Compound; Symmetry; System; lab value; Method; Remark; Result
ordered GeTe₀.₇₅S₀.₂₅; R3m; -; -; r²SCAN+D4; -; magnetic moment 0.00 μB per atom
SnGe2Si7; I-4m2; -; -; the study of doping limits (r²SCAN, against HSE06's band edges); -; p-type doping limit above the valence-band top -1.46 eV
F₆Na₃Tl; P2₁/c; -; -; DD-RSH-CAM with spin-orbit coupling; -; calculated excess of the least direct gap over the band gap by DD-RSH-CAM 0.00 eV
KTl3Zn2B4O10; P-1; -; -; DFT (r2SCAN); -; energy above competing phases 34 meV/atom
BiO₃Y; Ibca; nonmagnetic calculation; BiO3Y (defective fluorite-type cubic, Fm-3m): smallest direct gap = 3.6 eV (film, spectroscopic ellipsometry and optical transmission); DFT (r2SCAN); -; calculated band gap 2.11 eV
Bi2In3S7; Cmc21; -; -; r²SCAN+rVV10; -; "shear modulus 16 GPa; Young's modulus 44 GPa"
MoTe₂; R3m; -; MoTe2 (P21/m): formation enthalpy = -84 kJ/mol (powder, 298.15 K, quoted from O'Hare and Hope); HSE06+D3; -; formation energy -0.33 eV per atom
S₆Se₂Ti₃Zn₂; P4₃2₁2; -; -; r²SCAN+rVV10; -; formation energy -1.20 eV per atom
Au₄C₃Ti₄; P6̄m2; -; -; DFT (r2SCAN); -; volume 13.6 Å³ per atom
C₇Nb₄Ta₃; P6₃/m; -; -; DFT (r2SCAN); -; "shear modulus 218 GPa; Young's modulus 533 GPa"
Co2Te2BrCl; Pmm2; -; -; r²SCAN+rVV10; -; formation energy -0.37 eV per atom
Ca₆Mn₅O₁₈Ti; P2₁/c; ion: H, by: interstitial, directions: 3; -; r²SCAN+U (on a learned potential's structures, which DFT didn't relax again where its forces were small, with any size correction from that potential's own relaxations); -; migration barrier for interstitial H in all three directions 0.5 eV
O₇Pr₂Si₂; P1̄; -; -; hybrid DFT (HSE06); -; formation energy -3.28 eV per atom
Al₉Rh₃Sc₂(001); C2/c; -; -; DFT (r2SCAN); -; surface energy 1.84 J/m²
HfO₆Sn₂; P4₂/mnm; -; -; DFT (r2SCAN); -; electronic permittivity by r2SCAN 4.15
BMgNi₃; Pm3̄m; -; -; r²SCAN+rVV10; the magnetic order is undecided; magnetic moment 0.11 μB per atom
ordered BeSe₀.₅S₀.₅; I4̄2d; -; -; HSE06 with spin-orbit coupling where it matters, at 300 K; -; density-of-states mass of the holes in HSE06 0.76 mₑ
Ag₁₆Cd₇Ge₈PdS₃₂; P1; -; -; r²SCANh; -; calculated band gap 0.88 eV
HfZr3Si5Se; Cmcm; -; -; DFT (r2SCAN); -; "energy above competing phases 11 meV/atom; states at Fermi level 0.28 per eV per atom"
O₆TeTl₂; P4₂/mnm; -; -; DFT-PBEsol; -; "density 8.64 g/cm³; energy above competing phases 40 meV/atom; states at Fermi level 0.07 per eV per atom"
FeGeSi₃₀(131); P1; nonmagnetic calculation; -; DFT (r2SCAN); may be polar; surface energy 1.55 J/m²
InLiMg₁₄S₁₅Se; Cm; -; -; derived from HSE06, and from the study of doping limits (r²SCAN, against HSE06's band edges); -; span between the two doping limits 1.41 eV
BaPaTaO6; P312; -; -; DFT (r2SCAN); -; formation energy -3.48 eV per atom
Dy₅In₂Ir₂Sc₃; F4̄3m; -; -; DFT-PBEsol; 4f levels left out; calculated band gap 0.00 eV
CaPt2Sn3; Pn-3m; (111) surface; -; DFT-PBEsol; -; surface energy 0.79 J/m²
Al₁₃Ti₇; P4/mmm; -; -; DFT (r2SCAN); -; "shear modulus 82 GPa; Young's modulus 199 GPa"
BaGeN₃Sc₄; Cmcm; -; -; DFT (r2SCAN); -; "surface energy of the lowest termination of the easiest face 0.17 J/m²; work function of the lowest termination of the easiest face 2.14 eV"
CuGeLaNa₂Si₄Sr₃Zn₄; R3m; -; -; r²SCAN+rVV10; -; "density 4.43 g/cm³; cohesive energy 3.36 eV/atom; states at Fermi level 0.213 per eV per atom"
Cu₁₆GaSc₈Te₃₂Y₇; P1; -; -; HSEsol; -; volume 26.6 Å³ per atom
K2GeSe3; P21/c; -; -; r²SCAN+rVV10, without spin-orbit coupling, over all directions; -; electron effective mass 0.62 electron masses
BiS₂Tl; R3̄m; -; bulk modulus = 37.65 GPa (powder, equation of state under pressure); DFT (r2SCAN); -; bulk modulus 46 GPa
Ga₂GeNi₂(011̄1); P3̄m1; nonmagnetic calculation; -; DFT (r2SCAN); -; surface energy 1.04 J/m²